{"formula": "rock-salt BaO", "sg": "Fm-3m", "expt.": "highest zone-centre phonon = 146 cm⁻¹ (infrared TO mode)", "xc": "DFT-LDA", "remark": "without LO-TO splitting", "highest zone-center phonon [cm⁻¹]": 106}
{"formula": "Pt3Cd", "sg": "Pm-3m", "case": "in the unit cell of Pt3Ag", "xc": "r2SCAN meta-GGA", "remark": "doubtful: differences from other cells or methods may come from unequal k-meshes, smearings or other settings", "lowest optical phonon at the zone centre (negative if imaginary) [cm⁻¹]": 119.3}
{"formula": "SrZn2GeSi", "sg": "Fmm2", "xc": "r2SCAN+SOC", "calculated band gap [eV]": 0.0}
{"formula": "InGaAlSb3", "sg": "P3m1", "xc": "DFT (PBEsol)", "shear modulus (Hill average) [GPa]": 25.51, "Young's modulus (Hill average) [GPa]": 65.10, "elastic constant C11 [GPa]": 85.56, "elastic constant C12 [GPa]": 31.43, "elastic constant C13 [GPa]": 26.89, "elastic constant C33 [GPa]": 94.49}
{"formula": "K2PtS2", "sg": "Cmc2_1", "xc": "SevenNet-0 (machine-learned potential)", "formation energy [eV per atom]": -0.9}
{"formula": "Ag2CuIn", "sg": "Imm2", "xc": "rSCAN", "remark": "doubtful: it includes the strain energy of another functional's geometry", "formation energy [eV per atom]": 0.0}
{"formula": "Mo3In", "sg": "Pm-3n", "xc": "DFT (PBEsol)", "remark": "without LO-TO splitting", "highest zone-center phonon [cm⁻¹]": 241}
{"formula": "TiMnRhPb", "sg": "F-43m", "xc": "SCAN", "volume [Å³ per atom]": 15}
{"formula": "In4GaPAs4", "sg": "R3m", "xc": "DFT (PBEsol)", "bulk modulus [GPa]": 59}
{"formula": "In2Ni2Te", "sg": "P-6m2", "xc": "DFT-LDA", "volume [Å³ per atom]": 19}
{"formula": "RhSn2", "sg": "Fm-3m", "case": "under biaxial strain of +2% in the (001) plane, other dimensions fixed", "xc": "r2SCAN+rVV10", "density of states within about 0.2 eV of the Fermi level [states/eV per atom]": 0.380, "mean Fermi velocity [10⁵ m/s]": 8.581, "energy relative to the unstrained cell [meV/atom]": 12.68, "mean in-plane stress, positive in tension [GPa]": 4.710}
{"formula": "MgSn3", "sg": "I4/mmm", "xc": "DFT (PBEsol)", "Drude plasma energy (mean over directions) [eV]": 8.680, "Drude plasma energy (in the basal plane) [eV]": 8.390, "Drude plasma energy (along c) [eV]": 9.232, "resistivity times mean free path, ρλ (mean over directions) [10⁻¹⁶ Ω m²]": 8.284, "resistivity times mean free path, ρλ (in the basal plane) [10⁻¹⁶ Ω m²]": 8.965, "resistivity times mean free path, ρλ (along c) [10⁻¹⁶ Ω m²]": 7.190}
{"formula": "Nb5Ag", "sg": "P4/mmm", "xc": "HSE06 hybrid DFT", "remark": "without LO-TO splitting", "highest zone-center phonon [cm⁻¹]": 229}
{"formula": "LiZn2GaPb", "sg": "I-4m2", "xc": "HISS", "volume [Å³ per atom]": 21}
{"formula": "CaZr2Ag2", "sg": "I4/mmm", "xc": "HISS", "calculated band gap [eV]": 0.0}
{"formula": "ZnPbAsSb", "sg": "Cc", "xc": "r2SCAN+SOC", "remark": "doubtful: it includes the strain energy of another functional's geometry", "formation energy [eV per atom]": -0.1}
{"formula": "ZnNi2In", "sg": "Pmm2", "case": "in the unit cell of ZnPt2In", "xc": "r2SCAN meta-GGA", "lowest optical phonon at the zone centre (negative if imaginary) [cm⁻¹]": 32.91}
{"formula": "gamma-TiCu", "sg": "P4/nmm", "case": "-3% biaxial strain in the (110) plane", "xc": "r2SCAN+D3(BJ)", "calculated band gap [eV]": 0.0}
{"formula": "Ru3Al", "sg": "Fm-3m", "xc": "revTPSS", "density of states within about 0.2 eV of the Fermi level [states/eV per atom]": 0.802, "mean Fermi velocity [10⁵ m/s]": 2.444, "spin polarisation near the Fermi level [%]": -19.38, "largest spin moment on one atom [μB]": 0.931}
{"formula": "Sn3PbSi2", "sg": "Imm2", "xc": "DFT (PBEsol)", "remark": "without LO-TO splitting", "highest zone-center phonon [cm⁻¹]": 317}
{"formula": "TiGeO4", "sg": "I-4m2", "case": "-3% isotropic strain within the (001) plane", "xc": "HSE06 hybrid DFT", "calculated band gap [eV]": 4.3}
{"formula": "HfTaW2Mo4", "sg": "P4/mmm", "xc": "PET-MAD-S 1.6 (machine-learned potential)", "shear modulus (Hill average) [GPa]": 91.71, "Young's modulus (Hill average) [GPa]": 237.6, "elastic constant C11 [GPa]": 313.1, "elastic constant C12 [GPa]": 145.8, "elastic constant C13 [GPa]": 122.8, "elastic constant C33 [GPa]": 331.1}
{"formula": "CdAg", "sg": "I4_1/amd", "expt.": "CdAg (Pm-3m): resistivity = 6.6 μΩ cm (298 K)", "xc": "r2SCAN meta-GGA", "phonon-limited resistivity at 300 K [μΩ cm]": 4}
{"formula": "BaCaAgAuBi2", "sg": "C2/m", "xc": "HSE06 hybrid DFT", "remark": "doubtful: it includes the strain energy of another functional's geometry", "energy of mixing from BaCaAu2Bi2 and BaCaAg2Bi2 in the P-3m1 structure [meV/atom]": 5.346}
{"formula": "AlB2As3", "sg": "I-4m2", "case": "under 2.5 GPa", "xc": "DFT (PBEsol)", "lowest optical phonon at the zone centre (negative if imaginary) [cm⁻¹]": 94.92, "mean lattice thermal conductivity at 300 K [W/(m K)]": 82.99, "lattice thermal conductivity across the c axis at 300 K [W/(m K)]": 97.19, "mean lattice thermal conductivity at 300 K with a single isotope of each element [W/(m K)]": 84.37}
{"formula": "L10 CoPt", "sg": "P4/mmm", "expt.": "ordered moment = 1.7 μB (for Co, on a powder)", "xc": "HSE06 hybrid DFT", "remark": "doubtful: the cell isn't fully relaxed", "density of states within about 0.4 eV of the Fermi level [states/eV per atom]": 0.561, "spin polarisation near the Fermi level [%]": -66.32, "largest spin moment on one atom [μB]": 2.372}
{"formula": "Hf4IrAu", "sg": "P4/mmm", "case": "+3% strain along the [001] axis, no transverse cell relaxation", "xc": "r2SCAN meta-GGA", "mean distance to the nearest neighbour [Å]": 2.928, "shortest distance from Au to its first shell of neighbours [Å]": 3.001, "longest distance from Au to its first shell of neighbours [Å]": 3.243}
{"formula": "ScAsO4", "sg": "I4_1/a", "xc": "MACE-MPA-0 (machine-learned potential)", "volume [Å³ per atom]": 11}
{"formula": "MgBeSi2As4", "sg": "I-4", "xc": "r2SCAN meta-GGA", "remark": "without LO-TO splitting", "highest zone-center phonon [cm⁻¹]": 476}
{"formula": "CoTaO3", "sg": "R-3", "case": "in the unit cell of CoVO3", "xc": "r2SCAN+rVV10", "largest spin moment on one atom [μB]": 1.919}
{"formula": "Mg2SiGeBi4", "sg": "I-4", "xc": "AM05", "volume [Å³ per atom]": 34}
{"formula": "InAl2AsBi2", "sg": "P3m1", "xc": "PET-MAD-S 1.6 (machine-learned potential)", "shear modulus (Hill average) [GPa]": 24.09, "Young's modulus (Hill average) [GPa]": 61.74, "elastic constant C11 [GPa]": 79.06, "elastic constant C12 [GPa]": 30.00, "elastic constant C13 [GPa]": 28.23, "elastic constant C33 [GPa]": 93.38}